Mg<sub>3</sub>Mo<sub>4</sub>O<sub>16</sub>Zn (C2, monoclinic) by DFT-r2SCAN => V/N 10.9 Å3/atom
Bi<sub>2</sub>OS<sub>2</sub> (Cmc2<sub>1</sub>, orthorhombic) by DFT-PBEsol => V/N 21.7 Å3/atom
Al<sub>3</sub>NbNi<sub>2</sub> (P4/mmm, tetragonal) by DFT-PBEsol => V/N 13.2 Å3/atom
zinc-blende indium bismuthide by GAM => V/N 43.9 Å3/atom; vs experiment: InBi (P4/nmm): volume 29.88 Å³/atom (diffraction)
indium (In) (P6<sub>3</sub>/m, hexagonal) by DFT-r2SCAN => V/N 28.1 Å3/atom; vs experiment: In (I4/mmm): volume 25.49 Å³/atom (diffraction)
Be<sub>3</sub>S<sub>3</sub>TeZn (R3m, rhombohedral) by optPBE-vdW => V/N 18.0 Å3/atom
Ag<sub>4</sub>MgPd<sub>5</sub> (P4/mmm, tetragonal) by DFT-PBEsol => V/N 15.6 Å3/atom
InSn<sub>2</sub>Zr (P4/mmm, tetragonal) by DFT-r2SCAN => V/N 23.8 Å3/atom